First-principles data

CdZn₂SeTe₂ (space group Cm), phosphorus at the tellurium position (next to 2 Cd and 2 Zn), 1 in every 12 substituted by hybrid DFT (HSE06) -> calculated widest gap in the density of states around EF 1.561 eV, calculated energy gap between occupied and unoccupied states 0.000 eV
MgCd₂SSe₂ (space group Cmc2₁) by GW (G₀W₀@r2SCAN) -> calculated widest gap in the density of states around EF 2.497 eV, calculated energy gap between occupied and unoccupied states 2.497 eV
WMo₃Se₆Te₂ (space group P6̄m2), neutral selenium vacancy defect (site 3 of 3), 36-atom simulation cell by DD-RSH-CAM -> calculated widest gap in the density of states around EF 0.529 eV, calculated energy gap between occupied and unoccupied states 0.529 eV
Ge₅Si (space group P6̄m2), gallium at the silicon position, 1 in every 8 substituted by hybrid DFT (HSE06) -> calculated widest gap in the density of states around EF 0.429 eV, calculated energy gap between occupied and unoccupied states 0.000 eV
Ga₆TeSe₂S₃ (space group P3m1), silicon at the gallium position (site 5 of 6), 5.56% Si doping by HSE06+D3(BJ) -> calculated widest gap in the density of states around EF 1.321 eV, calculated energy gap between occupied and unoccupied states 0.000 eV, net spin magnetization integrated over the cell 1 μB, largest single-site spin moment (m_max) 0.053 μB
Zn₄STe₃ (space group Amm2), neutral native tellurium interstitial, 32-atom simulation cell by DFT (r2SCAN) -> calculated widest gap in the density of states around EF 1.446 eV, calculated energy gap between occupied and unoccupied states 1.446 eV
MgVO₂ (space group I4₁/amd) by hybrid DFT (HSE06) -> calculated widest gap in the density of states around EF 2.793 eV, calculated energy gap between occupied and unoccupied states 2.793 eV, largest single-site spin moment (m_max) 2.578 μB
Ca₂Al₂Se₅ (space group P3̄m1) by HSE06+D3(BJ) -> calculated widest gap in the density of states around EF 1.726 eV, calculated energy gap between occupied and unoccupied states 1.726 eV
AuTlBr4 (space group C2/m) by MN12-SX (remark: doubtful) -> calculated widest gap in the density of states around EF 1.769 eV
In₇AlP₈ (space group Fmm2) by hybrid DFT (HSE06) -> calculated widest gap in the density of states around EF 1.667 eV, calculated energy gap between occupied and unoccupied states 1.667 eV
PbBiO₂F (space group P2₁/m), neutral fluorine vacancy defect, 30-atom simulation cell by DFT-PBEsol -> calculated widest gap in the density of states around EF 1.782 eV, calculated energy gap between occupied and unoccupied states 0.000 eV
Ba₃CaTe₄ (space group P2/c), neutral native barium interstitial, 32-atom simulation cell by hybrid DFT (HSE06) -> calculated widest gap in the density of states around EF 2.076 eV, calculated energy gap between occupied and unoccupied states 0.000 eV
Cu2B2S3Se (space group C2), Pd substituting for Cu, 1 in 8 by LC-ωPBE (remark: doubtful) -> calculated widest gap in the density of states around EF 6.095 eV
BN (space group F-43m), neutral B vacancy, 54-atom cell by HSEsol -> calculated widest gap in the density of states around EF 2.991 eV, calculated energy gap between occupied and unoccupied states 1.102 eV, net spin magnetization integrated over the cell 2.999 μB, largest single-site spin moment (m_max) 0.486 μB; vs observed: undoped BN (zinc blende, F-43m): band gap = 6.2 eV (soft x-ray emission spectroscopy)
Li₂TlI₃ (space group P4̄m2), mercury at the thallium position, 1 in every 4 substituted by hybrid DFT (HSE06) (remark: doubtful: a missing or small moment may come from starting with too little spin, or none) -> calculated widest gap in the density of states around EF 2.118 eV, calculated energy gap between occupied and unoccupied states 0.000 eV, net spin magnetization integrated over the cell 0.000 μB, largest single-site spin moment (m_max) 0.000 μB
PbReF₆ (space group R3̄), neutral native rhenium interstitial, 32-atom simulation cell by hybrid DFT (HSE06) (remark: doubtful) -> calculated widest gap in the density of states around EF 2.201 eV, calculated energy gap between occupied and unoccupied states 2.201 eV, net spin magnetization integrated over the cell 9 μB, largest single-site spin moment (m_max) 2.695 μB
KZnP (space group P6₃/mmc) by GW (G₀W₀@r2SCAN) -> calculated widest gap in the density of states around EF 1.820 eV, calculated energy gap between occupied and unoccupied states 1.820 eV
Sc₄H₁₁F (space group Cm), neutral scandium vacancy defect (next to 11 H), 32-atom simulation cell by DFT (r2SCAN) -> calculated widest gap in the density of states around EF 0.313 eV, calculated energy gap between occupied and unoccupied states 0.000 eV
PbGe₂Br₆ (space group R3̄m), neutral bromine vacancy defect (site 1 of 3), 36-atom simulation cell by r2SCANh (remark: doubtful: the cells may differ in a second way, such as a distortion that only some of them made, so their differences needn't come from the stated change) -> calculated widest gap in the density of states around EF 0.792 eV
Li₂O (space group P4₂/mnm), sulfur at the oxygen position, 1 in every 8 substituted by DFT (LDA) -> calculated widest gap in the density of states around EF 2.721 eV, calculated energy gap between occupied and unoccupied states 2.721 eV; vs observed: undoped Li2O (Fm-3m): band gap = 8.0 eV (single crystal)
AgBSe2, Ge substituting for B in a sheet, 1 in 8 by hybrid DFT (HSE06) -> calculated widest gap in the density of states around EF 1.046 eV, calculated energy gap between occupied and unoccupied states 0.849 eV, net spin magnetization integrated over the cell 1 μB, largest single-site spin moment (m_max) 0.147 μB
alpha-Ga2O3 (space group R-3c) by GW (G₀W₀@r2SCAN) -> calculated widest gap in the density of states around EF 4.986 eV, calculated energy gap between occupied and unoccupied states 4.986 eV; vs observed: band gap = 5.1 eV (α, corundum)
ScO₂ (space group C2/m), zirconium at the scandium position, 1 in every 8 substituted by DFT (r2SCAN) -> calculated widest gap in the density of states around EF 1.480 eV, calculated energy gap between occupied and unoccupied states 0.000 eV
Mg₃Cd₂ZnTe₆ (space group P4̄m2), bismuth at the tellurium position (site 2 of 3), 1 in every 24 substituted by hybrid DFT (HSE06) (remark: doubtful) -> calculated widest gap in the density of states around EF 1.250 eV, net spin magnetization integrated over the cell 1 μB, largest single-site spin moment (m_max) 0.333 μB
c-Zr₃N₄ (space group I4̄3d) by DFT (r2SCAN) -> calculated widest gap in the density of states around EF 1.008 eV, calculated energy gap between occupied and unoccupied states 1.008 eV; vs observed: band gap = 1.6 eV (cubic Th3P4 type, direct; spectroscopy combined with theory, soft X-ray spectroscopy)
MgZn₅SSe₅ (space group Cm), neutral selenium vacancy defect (site 1 of 5), 36-atom simulation cell by HISS -> calculated widest gap in the density of states around EF 2.895 eV, calculated energy gap between occupied and unoccupied states 2.895 eV
LiSO3F (space group C2/m), Ni substituting for Li, 1 in 8 by HISS -> calculated widest gap in the density of states around EF 4.606 eV, calculated energy gap between occupied and unoccupied states 4.606 eV, net spin magnetization integrated over the cell 1 μB, largest single-site spin moment (m_max) 0.936 μB
CdZnSeTe (space group Cc), copper at the zinc position, 1 in every 8 substituted by DFT (r2SCAN) -> calculated widest gap in the density of states around EF 1.143 eV, calculated energy gap between occupied and unoccupied states 0.000 eV
Ba₃SSe₂ (space group C2/c) by hybrid DFT (HSE06) -> calculated widest gap in the density of states around EF 2.900 eV, calculated energy gap between occupied and unoccupied states 2.900 eV
CaTlI₃, cadmium at the thallium position in a sheet, 1 in every 6 substituted by hybrid DFT (HSE06) -> calculated widest gap in the density of states around EF 1.703 eV, calculated energy gap between occupied and unoccupied states 1.277 eV, net spin magnetization integrated over the cell 1 μB, largest single-site spin moment (m_max) 0.433 μB
Y3SbO7 (space group Cmcm) by hybrid DFT (HSE06) -> calculated widest gap in the density of states around EF 4.857 eV, calculated energy gap between occupied and unoccupied states 4.857 eV
wurtzite ZnO (space group P6₃mc), niobium at the zinc position, 1 in every 18 substituted by DSH (remark: doubtful: the moment doesn't fit the electron count, so bands are partly filled on this k-mesh) -> calculated widest gap in the density of states around EF 2.653 eV, calculated energy gap between occupied and unoccupied states 0.000 eV, net spin magnetization integrated over the cell 2 μB, largest single-site spin moment (m_max) 1.560 μB; vs observed: undoped ZnO (wurtzite, P63mc): band gap = 3.2 eV